| Formula | Symmetry | measured | Method | Average volume per atom [Å^3/atom] |
|---|---|---|---|---|
| KTP-type potassium titanyl arsenate | - | volume 14.57 Å³/atom (diffraction) | HSE06+D3 | 14 |
| barium manganese fluoride | #36 | volume 16.13 Å³/atom (296 K, diffraction) | r²SCAN+U | 16 |